- Mo (Im-3m), at 5 GPa: DFT-r2SCAN total EPC strength λ 0.413, electronic mean free path at room temperature 13.76 nm; vs lab value: Mo (bcc, Im-3m) at ambient pressure: electron–phonon coupling constant 0.41
- fluorite-type lanthanum dihydride, P = 2.5 GPa: DFT-r2SCAN total EPC strength λ 0.250, electronic mean free path at room temperature 8.661 nm
- bcc potassium: DFT-r2SCAN total EPC strength λ 0.099, electronic mean free path at room temperature 67.78 nm; vs lab value: electron–phonon coupling constant 0.11 (point-contact (transport-like) lambda, free-electron model, point-contact spectroscopy)
- bcc niobium: DFT-PBEsol (remark: doubtful) total EPC strength λ 1.386; vs lab value: electron–phonon coupling constant 1.16 (femtosecond pump-probe reflectivity)
- B2 TiRu: DFT-r2SCAN total EPC strength λ 0.129, electronic mean free path at room temperature 37.11 nm
- B20 AlPt: DFT-PBEsol total EPC strength λ 0.164, electronic mean free path at room temperature 17.66 nm
- AlCu2Ru (F-43m, cubic), in the unit cell of NiCu2Al: DFT-PBEsol total EPC strength λ 0.149, electronic mean free path at room temperature 18.61 nm
- yttrium hexaboride (Pm-3m, cubic), P = 2.5 GPa: DFT-PBEsol (remark: doubtful) total EPC strength λ 1.650, electronic mean free path at room temperature 2.390 nm; vs lab value: YB6 (hexaboride, Pm-3m) at ambient pressure: electron–phonon coupling constant 0.9 (single crystal, tunnelling, tunneling spectroscopy)
- aluminum (Fm-3m, cubic), [110] axis strained uniaxially by +0.5%: DFT-PBEsol total EPC strength λ 0.412, electronic mean free path at room temperature 22.76 nm; vs lab value: unstrained Al (Fm-3m): electron–phonon coupling constant 0.39 (empirical value)
- NaCl-type scandium monosulfide: DFT-PBEsol (remark: doubtful) total EPC strength λ 0.783; vs lab value: electron–phonon coupling constant 0.61 (rocksalt, ceramic, by McMillan's formula, specific heat with McMillan formula)
- cubic titanium carbide: DFT-PBEsol total EPC strength λ 0.195, electronic mean free path at room temperature 22.17 nm
- body-centered cubic sodium: DFT-r2SCAN total EPC strength λ 0.162, electronic mean free path at room temperature 47.96 nm; vs lab value: electron–phonon coupling constant 0.16 (recommended thermodynamic lambda)
- NiB (Cmcm): DFT-PBEsol total EPC strength λ 0.226, electronic mean free path at room temperature 11.62 nm
- B1 yttrium monosulfide: DFT-r2SCAN total EPC strength λ 0.742, electronic mean free path at room temperature 4.030 nm
- cubic Sn3Y: DFT-PBEsol total EPC strength λ 0.978, electronic mean free path at room temperature 4.709 nm
- TiHf2CN2 (P3m1, trigonal): DFT-PBEsol (remark: doubtful: the k-mesh, or the interpolation on it, may be too coarse) total EPC strength λ 0.557
- WC-type molybdenum monocarbide, uniaxial strain ∥ [11-20]: +1.5%, transverse dimensions constant: DFT-PBEsol total EPC strength λ 0.178, electronic mean free path at room temperature 22.03 nm; vs lab value: unstrained MoC (phase not stated): electron–phonon coupling constant 0.67
- cubic Laves phase Zn2Zr: DFT-r2SCAN (remark: doubtful) total EPC strength λ 0.959, electronic mean free path at room temperature 1.464 nm
- fcc copper, P = 4 GPa: DFT-r2SCAN total EPC strength λ 0.120, electronic mean free path at room temperature 41.78 nm; vs lab value: Cu (Fm-3m) at ambient pressure: electron–phonon coupling constant 0.08 (femtosecond pump-probe reflectivity)
- indium monotelluride (Fm-3m, cubic): DFT-r2SCAN total EPC strength λ 0.801, electronic mean free path at room temperature 5.200 nm; vs lab value: electron–phonon coupling constant 0.63 (cubic rocksalt, by McMillan's formula, specific heat with McMillan formula)
- hcp zirconium, [11-20] axis strained uniaxially by +1.2%: DFT-PBEsol (remark: doubtful: the k-mesh, or the interpolation on it, may be too coarse) total EPC strength λ 0.724; vs lab value: unstrained Zr (hcp, P63/mmc): electron–phonon coupling constant 0.41
- rock-salt tantalum carbide: DFT-r2SCAN total EPC strength λ 0.978, electronic mean free path at room temperature 3.634 nm; vs lab value: electron–phonon coupling constant 0.62
- CsCl-type RhY: DFT-r2SCAN total EPC strength λ 0.104, electronic mean free path at room temperature 25.67 nm
- Pt7Sb (Fm-3m, cubic): DFT-PBEsol (remark: doubtful) total EPC strength λ 0.532